Crystal, Symmetry, Method, ΔHf [eV atom⁻¹], observed
cubic Rh2InGa, "Fm-3m, No. 225", r2SCAN+rVV10, -0.57, -
orthorhombic Ga3AsTe2Se, "Pmm2, No. 25", r2SCAN+rVV10, -0.45, -
CaCu7Mn4AlGe3Se16, P1, DFT-HSE06, -0.68, -
BaLaSc6Au8Ge8, P3, DFT-r2SCAN, -0.76, -
monoclinic K2Sr8Te9, "P2/m, No. 10", vdW-DF-cx, -1.61, -
orthorhombic ErRh3Ge2, "Imma, No. 74", DFT-r2SCAN, -0.88, -
monoclinic Nd3As3Se2, "C2/m, No. 12", r2SCAN+rVV10, -1.65, -
cubic ScZr3Ru4Te4, "P-43m, No. 215", DFT-r2SCAN, -0.79, -
monoclinic MgNiTi3SnO10, "P2/m, No. 10", DFT-HSE06, -2.64, -
PdSb2, Pa-3, DFT-r2SCAN, -0.34, -
orthorhombic FeHf2N4, "Cmcm, No. 63", DFT-r2SCAN, -1.16, -
monoclinic Li2PtO3 (lithium platinate), "C2/m, No. 12", DFT-HSE06, -1.38, -
Na2SrHf2N4, R-3m, DFT-r2SCAN, -1.22, -
monoclinic Hf6CN5, "C2/m, No. 12", DFT-r2SCAN, -1.79, -
monoclinic CaN7, "C2/m, No. 12", DFT-r2SCAN, -0.18, -
NiInAlBr6, P-1, r2SCAN+U, -0.97, -
MgZn3TeS3, Cm, r2SCAN+rVV10, -0.97, -
tetragonal Sr2Y2HfCO2N2, "I4/mmm, No. 139", DFT-r2SCAN, -2.08, -
trigonal Li8Ga2As2S3, "P-3m1, No. 164", DFT-r2SCAN, -1.13, -
tetragonal Ti3VReNiO, "I4_1md, No. 109", DFT-r2SCAN, -1.06, -
tetragonal Sr3AcMnFeTi2O12, "I4_1/amd, No. 141", DFT-r2SCAN, -3.08, -
monoclinic Li17MnTiTa17O36, "Cm, No. 8", DFT-r2SCAN, -2.56, -
monoclinic Mg2ZnO3, "C2/m, No. 12", r2SCAN+rVV10, -2.55, -
hexagonal La2Pd12P7, "P-6, No. 174", r2SCAN+rVV10, -0.77, -
orthorhombic K2LiMgMnO4, "Fddd, No. 70", r2SCAN+U, -1.97, -
RbKSn2O3, R-3m, DFT-HSE06, -1.41, -
TiPt5Cu4, Cmmm, DFT-r2SCAN, -0.45, -
triclinic Cs2Ta(O2)F5, "P1, No. 1", r2SCAN+rVV10, -3.00, -
Cu3Ga4Se8, Pm, r2SCAN+rVV10, -0.55, -
monoclinic KScSnS3, "P2_1/m, No. 11", r2SCAN+rVV10, -1.54, -
hexagonal ScFe6Sn6, "P6/mmm, No. 191", DFT-r2SCAN, -0.06, -
trigonal MgBr2 (magnesium bromide), "P-31m, No. 162", DFT-r2SCAN, -1.65, "MgBr2 (P-3m1): formation enthalpy -524.2 kJ/mol (powder, 298 K, solution calorimetry)"